Computed values

| Compound | Symmetry | Case | Method | Remark | Result | measured |
|---|---|---|---|---|---|---|
| Na2Mg2PBi | P4mm, no. 99 | - | DFT (PBEsol) | - | shear modulus (Hill average) 17.98 GPa; Young's modulus (Hill average) 45.33 GPa; elastic constant C11 71.27 GPa; elastic constant C12 6.57 GPa; elastic constant C13 17.58 GPa | - |
| Ba2Mg2Al5Ga | C222, no. 21 | - | MACE-MPA-0 (machine-learned potential) | - | volume 25.2 Å³/atom | - |
| SrS2 | Immm, no. 71 | on the lattice of BaS2 | N12 | without LO-TO splitting | highest zone-center phonon frequency 475 cm-1 | SrS2 (C2/c): highest zone-centre phonon = 474 cm⁻¹ (nanostructure, Raman) |
| Ba4Hg2BiAsSb2 | Pm, no. 6 | - | DFT (PBEsol) | - | volume 35.1 Å³/atom | - |
| Ta2W2Mo | I4mm, no. 107 | +2% uniaxial strain along [100] | HSE06 hybrid DFT | - | computed band gap 0.00 eV | - |
| RbScGeBr5Cl | P1, no. 1 | - | DFT (PBEsol) | - | volume 34.7 Å³/atom | - |
| BaSr2O3 | Immm, no. 71 | - | AM05 | without LO-TO splitting | highest zone-center phonon frequency 350 cm-1 | - |
| ZrCl4 | I-42m, no. 121 | - | rVV10 | - | volume 30.2 Å³/atom | ZrCl4 (P2/c): volume = 27.82 Å³/atom (diffraction) |